DFT results

Q: What does vdW-DF-cx give for ScZn3 (P63/mmc)?
A: The calculated energy band gap is 0.00 eV.

Q: What does HSE06 give for HfCrSi2C4 (P3m1)?
A: The calculated energy band gap is 1.06 eV.

Q: What does HISS give for CuAgSe4O10 (P-1)?
A: The calculated energy band gap is 2.57 eV.

Task: estimate the mTASK result for monoclinic BaCO3 (P21/m) (at 12 GPa).
Answer: calculated energy band gap 6.66 eV

Task: estimate the PBEsol+DMFT result for CaCo2SiGa (I4mm).
Answer: calculated energy band gap 0.00 eV

Task: estimate the HSE06 result for BiGeSbSe4 (R3m).
Answer: calculated energy band gap 0.39 eV

Q: What does GLLB-SC give for RuIn3 (P42/mnm) ([001]–[110] shear strain: +2.4%)?
A: The calculated energy band gap is 0.42 eV.

Task: estimate the HISS+SOC result for K2CdPbO4 (P2/m).
Answer: calculated energy band gap 3.21 eV

Q: What does GW (G0W0@HSE06) give for GaAl2P2As (P3m1) (at 1 GPa)?
A: The calculated energy band gap is 2.24 eV.

Q: What does RS-DDH give for Rb2TlInBr4 (P2/m)?
A: The calculated energy band gap is 4.48 eV.

Task: estimate the r²SCAN+D3(BJ)-ATM+SOC result for ScAg3As2O8 (C2/m) (+3% [010] uniaxial strain, lateral dimensions fixed).
Answer: calculated energy band gap 1.45 eV

Q: What does PBEsol give for HfVF6 (Fm-3m) (constrained to the HfNbF6 lattice)?
A: The calculated energy band gap is 1.46 eV.

Q: What does WC give for ordered LaOCl0.5I0.5 (P4mm)?
A: The calculated energy band gap is 3.42 eV.

Task: estimate the HSEsol result for Ta4C2PS (P-6m2) (constrained to the V4C2PS lattice).
Answer: calculated energy band gap 0.00 eV

Task: estimate the r²SCAN+D4 result for SeO2 (Pmc21) (+3% [010] uniaxial strain, lateral dimensions fixed).
Answer: calculated energy band gap 4.19 eV

Q: What does mBJ give for AgTlSSe (I212121) (remark: doubtful: the gap is so narrow that the bands may be crossed or inverted)?
A: The calculated energy band gap is 0.14 eV.

Task: estimate the r2SCAN result for Sr6STeSe4 (C2/m).
Answer: calculated energy band gap 2.52 eV

Q: What does r2SCAN give for Al3PSb2 (Imm2)?
A: The calculated energy band gap is 1.14 eV.

As measured, MgSiAs2 (I-42d) has a band gap of 1.83 eV.
Q: What does HSE06 give for chalcopyrite MgSiAs2 (I-42d)?
A: The calculated energy band gap is 1.81 eV.

Q: What does HSE06 give for Zr4GaGeC2 (P-6m2)?
A: The calculated energy band gap is 0.00 eV.

As measured, unstrained ScCuO2 (phase not stated) has a band gap of 3.5 eV.
Task: estimate the HSE12 result for 2H-ScCuO2 (uniaxially strained by -1% along [1-100]).
Answer: calculated energy band gap 4.09 eV

Task: estimate the GW (G0W0@HSE06) result for Ge2Si (P3m1) (-0.75% equibiaxial strain in (0001)).
Answer: calculated energy band gap 1.05 eV

Task: estimate the HSE12 result for LiHfIrGe (F-43m).
Answer: calculated energy band gap 2.29 eV

Task: estimate the AK13 result for Be2ZnHgS4 (P-42m) (-1% biaxial strain in the (001) plane).
Answer: calculated energy band gap 2.70 eV

Task: estimate the HSE06 result for SrAg5 (F-43m) (constrained to the LaAg5 lattice).
Answer: calculated energy band gap 0.00 eV

Q: What does rVV10 give for Hf2ZrN (Immm)?
A: The calculated energy band gap is 0.00 eV.

Q: What does HSE06 give for ZrMo2B2 (I4/mmm) (constrained to the ZrV2B2 lattice)?
A: The calculated energy band gap is 0.00 eV.

Q: What does rev-vdW-DF2 give for YSc6GaN8 (Cmmm)?
A: The calculated energy band gap is 0.25 eV.

Task: estimate the HSE06 result for P2O3 (Fdd2).
Answer: calculated energy band gap 5.40 eV

Task: estimate the r²SCAN+D3(BJ)-ATM result for SrAu2Zn (R-3m) (constrained to the SrRh2Zn lattice).
Answer: calculated energy band gap 0.00 eV

Q: What does LC-ωPBE give for Ti4Pt4Pb3Si (Pmm2)?
A: The calculated energy band gap is 5.09 eV.

Task: estimate the TASK result for Ga2BP3 (P3m1) (+2.4% uniaxial strain along [0001]).
Answer: calculated energy band gap 1.38 eV